Task: estimate the MACE-MPA-0 (machine-learned potential) result for ordered GaP0.2As0.8 [Cm].
Answer: bulk modulus B_0 69 GPa

Task: estimate the DFT (LDA) result for PdPtTe4 [P21/c] (+1.2% [001] uniaxial strain).
Answer: elastic strain energy 0.887 meV/atom and σ_uniaxial (tensile > 0) 0.966 GPa

Q: What does DFT-PBEsol give for beta-NiZn [Pm-3m]?
A: The volume per atom is 12 Å³/atom.
Experiment gives it a volume of 12.30 Å³/atom (diffraction).

Task: estimate the DFT-PBEsol result for Mo2W2Nb [Fmm2] ((001) in-plane biaxial strain of +0.75%).
Answer: maximum first-shell W–neighbour separation r_max 3.212 Å and ε_⊥ (normal to the (001) plane) -0.677 %

Task: estimate the DFT (LDA) result for elpasolite YNaCs2Cl6.
Answer: average ε_∞ 2.889, zero-frequency electronic refractive index (directional average) 1.700 and signed birefringence (n_ε − n_ω) 0.000

Q: What does SevenNet-0+D3(BJ) (machine-learned potential) give for ordered Zr0.5Ti0.5O2 [Cmmm] ((100) in-plane biaxial strain of -1.6%)?
A: The elastic strain energy is 9.103 meV/atom and the mean in-plane stress σ_∥ (positive = tensile) is -7.952 GPa.

Task: estimate the DFT-r2SCAN result for Pb2Hg3SeTe4 [Imm2].
Answer: volume per atom 37 Å³/atom

Q: What does AM05 give for SnSi2 [I4/mmm] ((110) in-plane biaxial strain of -1.5%)?
A: The density of electronic states g(E) within roughly 0.2 eV on either side of the Fermi level is 0.454 states/eV per atom and the mean Fermi velocity ⟨v_F⟩ is 12.89 10⁵ m/s.

Task: estimate the DFT-PBE result for MnFePt [Fmm2] (-3% uniaxial strain along [001]).
Answer: maximum first-shell Fe–neighbour separation r_max 2.727 Å and mean strain normal to the load axis 1.195 %

Task: estimate the Stillinger-Weber (force field) result for CdHgSTe [R3m] (at 0.5 GPa) (remark: without LO-TO splitting).
Answer: maximum zone-center phonon frequency (no LO-TO splitting) 332 cm-1

Q: What does PET-MAD-S 1.6 (machine-learned potential) give for Ni2AgSn [Fm-3m] (+3% uniaxial strain along [111], other dimensions held)?
A: The elastic strain energy is 7.613 meV/atom and the σ_uniaxial (tensile > 0) is 5.264 GPa.

Q: What does PBE+U give for FeCs2O2 [Ibam]?
A: The cell parameter a is 8.015 Å, the unit cell dimension b is 10.78 Å and the length of lattice vector c is 5.689 Å.